| Crystal | Space group | System | Method | Remark | Result | experiment |
|---|---|---|---|---|---|---|
| tetragonal TaNb2Si2 | P4/mbm | - | DFT-r2SCAN | - | density 8.91 g/cm³; energy above competing phases 13 meV/atom; cohesive energy 6.72 eV/atom; states at Fermi level 0.59 per eV per atom | - |
| tetragonal ordered Mg0.8Cd0.2Te | I-4 | - | QSGW with the vertex | - | band gap by QSGW with the vertex 3.63 eV; least direct gap by QSGW with the vertex 3.63 eV | - |
| Pb2V3O9 | Cc | - | r2SCAN+U | - | density 6.17 g/cm³; energy above competing phases 5 meV/atom | - |
| monoclinic Ti3GeO8 | P2/m | - | PBE0 | - | calculated least direct gap 4.02 eV; density 4.74 g/cm³; energy above competing phases 27 meV/atom | - |
| PdV2O6 | C2/c | - | r2SCANh | - | calculated band gap 1.7 eV | - |
| orthorhombic CsDyZnTe3 | Cmcm | - | DFT-r2SCAN | - | formation energy -1.3 eV/atom | - |
| MnP-type PdGe | Pnma | (011) surface | the study of adsorption in HSE06 (starting from r2SCAN's structures) | - | adsorption energy of H by HSE06 -0.20 eV; adsorption energy of S by HSE06 -0.215 eV; adsorption energy of H less that of S by HSE06 0.01 eV | - |
| monoclinic AgMgGaSe3 | Cm | - | HSE06 with spin-orbit coupling where it matters, averaged at 300 K, over all directions | - | mean hole mass in HSE06 0.78 mₑ | - |
| orthorhombic MgIrO4 | Cmmm | - | DFT-r2SCAN | - | density 7.18 g/cm³; energy above competing phases 40 meV/atom; cohesive energy 4.83 eV/atom; states at Fermi level 0.26 per eV per atom | - |
| rhombohedral Tb2SBr2 | R-3m | - | r2SCAN+D4 | - | density 6.39 g/cm³; energy above competing phases -45 meV/atom; states at Fermi level 0.30 per eV per atom | - |
| tetragonal LiPd2Ag3 | P4/mmm | (102) facet | DFT-r2SCAN | - | work function 4.0 eV | - |
| monoclinic Cs4Sb2O5 | Cm | (010) facet | HSE06, as a correction to r2SCAN+rVV10 | - | ionisation energy by HSE06 5.31 eV; electron affinity by HSE06 at the most stable face 1.51 eV | - |
| orthorhombic Mg2GeS4 | Pnma | - | a hybrid's calculation of manganese's light (HSE06 ΔSCF on r2SCAN+U's structure, scaled to measurement) | - | energy of Mn²⁺'s emission 1.692 eV | - |
| rhombohedral InAsTe2 | R3m | - | r2SCAN+rVV10 | - | density 6.38 g/cm³; energy above competing phases 210 meV/atom; cohesive energy 2.73 eV/atom; states at Fermi level 0.16 per eV per atom | - |
| tetragonal CoSb2O4 | P42/mbc | - | r2SCAN+U | - | net magnetic moment 0.0 μB/atom | - |
| V3Co | Pm-3n | (210) surface, no spin | DFT-r2SCAN | - | surface energy 3.2 J/m2 | - |
| InAl2As3 | Cc | - | r2SCAN+rVV10 | - | formation energy -0.5 eV/atom | - |
| rhombohedral CaY2O | R-3m | (0001) facet | DFT-r2SCAN | - | surface energy 0.9 J/m2 | - |
| Bi16Zr7TiO40 | Cm | - | r2SCANh | - | volume 13 Å³/atom | - |
| monoclinic CuPt2S4 | P2/m | (001) facet | DFT-r2SCAN | - | surface energy 0.7 J/m2 | - |
| monoclinic CdSe2O5 | C2/c | - | DFT-r2SCAN | - | formation energy -1.0 eV/atom | CdSe2O5 (phase not stated): formation enthalpy = -828 kJ/mol (298 K) |
| orthorhombic calcium azide | Fddd | - | DFT-HSE06 | - | formation energy -0.1 eV/atom | formation enthalpy = 3.5 kcal/mol (298 K) |
| ScNbP | Pnma | (210) surface | DFT (LDA) | - | surface energy 2.1 J/m2 | - |
| monoclinic Ac2RuO6 | P21/c | - | DFT-r2SCAN | the magnetic order is undecided | net magnetic moment 0.2 μB/atom | - |